Calculated properties

Nb2FePtSn2 [I-42d] was studied in AK13, where its calculated E_gap equals 0.6 eV.

zirconium sulfocarbide MAX phase [P6_3/mmc] was studied in DFT (r2SCAN), where its calculated E_gap equals 0.0 eV. In experiments on it, the band gap is 0 eV (211 MAX phase, hexagonal, metallic, no gap).